DFT results

ordered In0.5Ga0.5Te, neutral In on the Te site (InTe) (next to 3 Ga) in a sheet, 36-atom supercell, referenced to the pure elements by PET-OMat-S+D3(BJ) (machine-learned potential) => formation enthalpy 1.9 eV
ordered In0.5AlGa0.5O3 (R3, no. 146) by PBEsol => theoretical bandgap 2.9 eV
TaMo3S8 (P-6m2, no. 187) by rev-vdW-DF2 => D(E) averaged from about 0.4 eV below to about 0.4 eV above EF 0.189 states/eV per atom
(11-20) WMoC surface (P3m1, no. 156), thickness t = 6.1 Å by PBEsol => electron work function 4.3 eV
ordered Mg0.75Zn0.25S (Cmmm, no. 65) by PBEsol => length of lattice vector a 7.263 angstrom, unit-cell parameter b 10.30 angstrom, lattice parameter c 3.634 angstrom
NiCuAl2 (P4/mmm, no. 123) by PBE => volume 13 A^3/atom
Mg4Zn3O7 (C2/m), (001) surface, 13.4 Å film by r²SCAN+D3(BJ)-ATM => surface formation energy 1.7 J m⁻²
Al2B3N5 (R3m, no. 160), Si dopant on an Al site (SiAl) (site 2 of 2), on 1 of 8 sublattice sites by LDA (remark: doubtful) => net spin magnetic moment per cell 0.120 Bohr magnetons, maximum atom-resolved spin moment 0.003 Bohr magnetons
Hg2ZnTeS2 (Imm2) by HSE06 => theoretical direct gap Eg,dir 0.727 eV
GaNbS2Se2 (Pm, no. 6), neutral vacant S site (VS) (2-fold site), 24-atom supercell, referenced to the pure elements by PBE+D3(BJ) => formation enthalpy 1.3 eV
ordered W0.75Mo0.25Te1.75Se0.25 (Pm, no. 6), 2D sheet, 2L by PBE+D3(BJ) => D(E) averaged from about 0.2 eV below to about 0.2 eV above EF 0.250 states/eV per atom
ZrWN2O2 (C2/m, no. 12) by BLYP => conduction-band effective mass 0.63 m₀
(001) ordered Hf0.2Zr0.8N surface (I4/m, no. 87), thickness t = 4.5 Å by PBEsol (remark: doubtful) => D(E) averaged from about 0.2 eV below to about 0.2 eV above EF 0.526 states/eV per atom
BN (Fmm2, no. 42), 2D sheet, thickness 1 layer by LAK (remark: doubtful: it includes the strain energy of another functional's geometry) => cleavage energy 0.2 J m⁻²
(001) LiScTe4 surface (P21/c, no. 14), thickness t = 7.0 Å by PBE => E_vac − E_VBM 4.8 eV
(0001) hcp Ti surface, thickness t = 11.3 Å by optB88-vdW => electron work function 4.7 eV [measured: work function = 4.6 eV ((0001) face)]
(010) Ga2AlPAs2 surface (Cm, no. 8), thickness t = 7.9 Å by SCAN => E_vac − E_VBM 5.5 eV
TiTaSi4 (P21/m), neutral Si vacancy (site 4 of 4), 24-atom cell, from the pure elements by r2SCAN => formation enthalpy 0.3 eV
Ti3NiO6 (R3, no. 146), Co dopant on a Ti site (CoTi) (site 3 of 3), on 1 of 12 sublattice sites by LDA => net spin magnetic moment per cell 5 Bohr magnetons, maximum atom-resolved spin moment 2.062 Bohr magnetons
TiNiSi4 (R-3m), Co substituting for Ni, 1 in 4 by PBEsol => length of lattice vector a 3.634 angstrom, lattice parameter c 22.67 angstrom, average nearest-neighbor distance at the 8-coordinate dopant site 2.299 angstrom, volume change per atom -0.278 %
ZrO2 (Pca21) by HSE06@PBE => theoretical bandgap 5.8 eV [measured: ZrO2 (phase not stated): band gap = 5.8 eV (gate oxide)]
ordered HfSn0.5Si0.5O4 (I-4m2, no. 119) by PBE => hole effective mass (harmonic mean over directions) 3.195 m₀
(100) VNbO4 surface (P-421m, no. 113), thickness t = 7.0 Å by PBEsol => mean NN distance 1.885 angstrom, z_max − z_min of the slab's atomic positions 6.724 angstrom, shortest interatomic distance 1.829 angstrom
SiSe2 (Ibam) by PET-OMAD-S+D3(BJ) (machine-learned potential) => volume 25 A^3/atom [measured: volume = 28.28 Å³/atom (diffraction)]